First-principles data

[PBEsol] monoclinic TaNbP2 (tantalum niobium phosphide) (space group Pc, No. 7): ΔHf = -1.06 eV/atom
[vdW-DF-cx] SnGe (space group Imm2), +2% uniaxial strain along [010]: density of states within about 0.2 eV of the Fermi energy = 0.104 states/eV per atom, strain energy = 2.458 meV/atom, σ (uniaxial, tension positive) = 1.307 GPa
[r²SCAN] tetragonal Sr2RuNbO6 (strontium ruthenium niobium oxide) (space group P4/mmm, No. 123): net magnetization = 0.12 μ_B/atom
[SevenNet-0 (machine-learned potential)] Pd2Ni2SiGe3 (space group Pm), -1% biaxial strain in the (001) plane: volume per atom = 14.6 Å³/atom
[r²SCAN] monoclinic NaLi2Bi3S6 (sodium lithium bismuth sulfide) (space group C2/m, No. 12), +1.5% (010) biaxial strain: strain energy = 2.714 meV/atom, ⟨σ∥⟩ (tension positive) = 1.265 GPa
[PET-OMat-S (machine-learned potential)] Ta3VO10 (space group Pmm2): lowest optical phonon frequency at Γ (imaginary shown as negative) = -449.5 1/cm
[PBEsol] B2 YZn (space group Pm-3m, No. 221): volume per atom = 21.8 Å³/atom; vs observed: volume 22.56 Å³/atom (diffraction)
[optB88-vdW] W2Mo2SeTe7 (space group P3m1), -3% biaxial strain in the (0001) plane: orientationally averaged effective hole mass (harmonic average) = 0.742 m0, strain energy = 24.14 meV/atom, ⟨σ∥⟩ (tension positive) = -5.101 GPa
[PBE+D3] Ni2In-type rubidium sulfide (space group P63/mmc, No. 194): volume per atom = 33.3 Å³/atom; vs observed: Rb2S (Fm-3m): volume 37.31 Å³/atom (diffraction)
[SevenNet-l3i5 (machine-learned potential)] orthorhombic intermetallic Ti4CoAl7 (space group Imm2, No. 44): lowest optical phonon frequency at Γ (imaginary shown as negative) = 74.74 1/cm
[HSE06@PBE] tetragonal MgCd2ZnTe4 (magnesium cadmium zinc telluride) (space group I-4, No. 82), +0.5% (001) biaxial strain: calculated lowest direct band-gap energy E_dir = 1.773 eV
[CHGNet 0.3.0 (machine-learned potential)] rhombohedral MnRuO3 (manganese ruthenium oxide) (space group R3c, No. 161), -2% (0001) biaxial strain: volume per atom = 10.9 Å³/atom